Ti3P-type Ta3Si
functional: optB88-vdW//rev-vdW-DF2
ΔHf: -0.37 eV per atom
measured: formation enthalpy -36.9 kcal/mol (298 K)

Pt2B [P63/mmc, no. 194]
functional: r2SCAN+rVV10//rev-vdW-DF2
remark: not checked against measurements
ΔHf: -0.18 eV per atom

Ti3O [P-31c]
functional: RPBE//rev-vdW-DF2
remark: not checked against measurements
ΔHf: -1.29 eV per atom

WOCl3 [P42/mnm]
functional: RPBE//rev-vdW-DF2
remark: not checked against measurements; has imaginary modes
ΔHf (from solid W and O₂ gas and Cl₂ gas): -1.15 eV per atom

NiP (nickel monophosphide) [Pbca, no. 61]
functional: RPBE//rev-vdW-DF2
remark: not checked against measurements
ΔHf (from solid Ni and black phosphorus): -0.43 eV per atom

Ni2H [P-3m1]
functional: RPBE//rev-vdW-DF2
remark: not checked against measurements
ΔHf: 0.06 eV per atom
measured: NiH0.5 (alloy): formation enthalpy -2.2 kJ/mol (298 K, calorimetry)

V8O [P42/mnm, no. 136]
functional: r2SCAN+rVV10//rev-vdW-DF2
remark: not checked against measurements; open d shells are described poorly without a U
ΔHf: -0.56 eV per atom

CuP2 [P21/c]
functional: optB88-vdW//rev-vdW-DF2
remark: not checked against measurements
ΔHf (from solid Cu and black phosphorus): -0.12 eV per atom

NiAl (nickel monoaluminide) [Pm-3m, no. 221]
functional: PBEsol on r2SCAN geometries
ΔHf: -0.67 eV per atom
measured: formation enthalpy -118 kJ/mol

MoN (molybdenum mononitride) [Pnma, no. 62]
functional: DFT (r2SCAN)
ΔHf: -0.50 eV per atom
measured: MoN (phase not stated): formation enthalpy -70 kJ/mol

CrB-type scandium monosilicide
functional: rev-vdW-DF2
ΔHf: -0.85 eV per atom

Th2S3-type titanium sesquioxide
functional: r2SCAN+rVV10//rev-vdW-DF2
remark: not checked against measurements
ΔHf: -3.25 eV per atom
measured: Ti2O3 (trigonal, R-3c): formation enthalpy -1521 kJ/mol (298 K)

zincblende aluminium phosphide [F-43m, no. 216]
functional: optB88-vdW//rev-vdW-DF2
remark: not checked against measurements; has imaginary modes
ΔHf (from solid Al and black phosphorus): -0.77 eV per atom

ZrB12 (zirconium dodecaboride) [Fm-3m, no. 225]
functional: rev-vdW-DF2
remark: not checked against measurements
ΔHf: -0.23 eV per atom

TaI5 [Pnma]
functional: RPBE//rev-vdW-DF2
remark: not checked against measurements
ΔHf (from solid Ta and I₂ gas): -0.45 eV per atom

HfCl3 (hafnium(III) chloride) [P63/mcm, no. 193]
functional: r2SCAN+rVV10//rev-vdW-DF2
remark: not checked against measurements; has imaginary modes; open d shells are described poorly without a U
ΔHf: -2.02 eV per atom
measured: HfCl3 (phase not stated): formation enthalpy -195 kcal/mol (298 K)

Hf3Si2 [P4/mbm]
functional: optB88-vdW//rev-vdW-DF2
ΔHf: -0.73 eV per atom

TaC (tantalum monocarbide) [Fm-3m, no. 225]
functional: RPBE on r2SCAN geometries
ΔHf (against diamond): -0.65 eV per atom

C54 titanium disilicide [Fddd, no. 70]
functional: optB88-vdW//rev-vdW-DF2
ΔHf: -0.43 eV per atom
measured: formation enthalpy -171 kJ/mol (solute-solvent drop calorimetry)

TaSi2 (tantalum disilicide) [P6222, no. 180]
functional: RPBE on r2SCAN geometries
ΔHf: -0.44 eV per atom
measured: formation enthalpy -28 kcal/mol (298 K)

Nb2N (niobium subnitride) [P-31m, no. 162]
functional: RPBE on rescaled r2SCAN geometries
ΔHf: -0.82 eV per atom
measured: formation enthalpy -255.6 kJ/mol (298.15 K, combustion bomb calorimetry)

Pd8Al21 [I41/a, no. 88]
functional: optB88-vdW//rev-vdW-DF2
remark: counts from a falsely ferromagnetic state of an element
ΔHf: -0.56 eV per atom

orthorhombic silicon monophosphide [Cmc21, no. 36]
functional: optB88-vdW//rev-vdW-DF2
remark: not checked against measurements
ΔHf (from solid Si and black phosphorus): -0.15 eV per atom

TiF4 (titanium(IV) fluoride) [Pnma, no. 62]
functional: optB88-vdW//rev-vdW-DF2
remark: not checked against measurements; has imaginary modes
ΔHf: -3.52 eV per atom
measured: formation enthalpy -1649.3 kJ/mol (298.15 K)

L12 scandium trialuminide [Pm-3m, no. 221]
functional: rev-vdW-DF2 in VASP
ΔHf: -0.48 eV per atom
measured: formation enthalpy -174 kJ/mol (L12 ordered cubic, 300 K)

AlB2 [P6/mmm]
functional: RPBE//rev-vdW-DF2
remark: not checked against measurements
ΔHf: -0.04 eV per atom
measured: formation enthalpy -66.94 kJ/mol (298 K)

WOI3 [Pnnm, no. 58]
functional: RPBE//rev-vdW-DF2
remark: not checked against measurements; open d shells are described poorly without a U
ΔHf (from solid W and O₂ gas and I₂ gas): -0.61 eV per atom

TiBr2 (titanium(II) bromide) [P-3m1, no. 164]
functional: r2SCAN+rVV10//rev-vdW-DF2
remark: not checked against measurements; has imaginary modes; open d shells are described poorly without a U
ΔHf (from solid Ti and Br₂ gas): -1.49 eV per atom

Rh5B4 [P63/mmc]
functional: rev-vdW-DF2
remark: not checked against measurements; has imaginary modes
ΔHf: -0.36 eV per atom

TiCl4 [P21/c]
functional: RPBE//rev-vdW-DF2
remark: not checked against measurements; has imaginary modes
ΔHf: -1.59 eV per atom

ζ-Fe2N-type vanadium hemicarbide
functional: rev-vdW-DF2
remark: not checked against measurements
ΔHf: -0.52 eV per atom
measured: V2C (phase not stated): formation enthalpy -147.4 kJ/mol

ScZn12 [I4/mmm, no. 139]
functional: r2SCAN+rVV10//rev-vdW-DF2
remark: not checked against measurements; counts from a magnetic state of an element, which rev-vdW-DF2 finds nonmagnetic
ΔHf: -0.17 eV per atom